First-principles data

Crystal, Space group, Functional, V/N [Å³ per atom], lab value
Cd₄SeS₂Te, "Pm, #6", Stillinger-Weber (force field), 27.6, -
MgZnCdO₃, "Cm, #8", r2SCAN meta-GGA, 13.2, -
WVO₄, "Cmmm, #65", DFT (PBE), 10.8, -
MgS, F-43m, PET-OMat-S (machine-learned potential), 23.1, MgS (Fm-3m): volume 17.61 Å³/atom (diffraction)
Rb₄Au₇Sn₂, "R-3m, #166", DFT (PBEsol), 29.8, volume 29.88 Å³/atom (diffraction)
NbTiGe2, Cmmm, DFT (PBE), 16.6, -
WMoS₃Se, "Cm, #8", r²SCAN+D3(BJ), 18.6, -
Ba₃SrSi₄N₈, "Cm, #8", PET-MAD-S 1.6 (machine-learned potential), 14.9, -
CaSn₃SeS₃, "P4/mmm, #123", DFT (PBEsol), 24.1, -
wurtzite indium nitride, "P6₃mc, #186", MACE-MPA-0+D3(BJ) (machine-learned potential), 15.8, volume 15.39 Å³/atom (diffraction)
CuInW2O8, C2/c, DFT (PBEsol), 11.5, volume 11.68 Å³/atom (diffraction)
TiW₃, "Fm-3m, #225", MACE-MPA-0 (machine-learned potential), 16.1, -
AlPb, "C2/m, #12", MACE-MPA-0 (machine-learned potential), 25.3, -
W₂Mo, "I4/mmm, #139", MACE-MPA-0 (machine-learned potential), 15.9, -
InS (indium monosulfide), "I4/mcm, #140", PET-OMat-S (machine-learned potential), 26.3, InS (Pnnm): volume 23.29 Å³/atom (diffraction)
TiCo₂Al, "P4/mmm, #123", MACE-MPA-0 (machine-learned potential), 12.5, -
NiIrGe, "P4/nmm, #129", DFT (PBE), 13.7, -
Nb₃CN₂, "P-6m2, #187", MACE-MPA-0 (machine-learned potential), 11.2, -
InAlGaAs₃, "C222₁, #20", PET-OMAD-S (machine-learned potential), 24.5, -
PbZnS2, Cm, PET-OMAD-S (machine-learned potential), 24.0, -
CdZnSe2, Cm, PET-OMAD-S+D3(BJ) (machine-learned potential), 24.3, -
WMo₂, "I4/mmm, #139", DFT (PBEsol), 15.4, -
Pb₂SeTe, "R-3m, #166", PET-MAD-S 1.6 (machine-learned potential), 32.4, -
Fe2CuNi, P4/mmm, PET-OMat-S (machine-learned potential), 11.5, -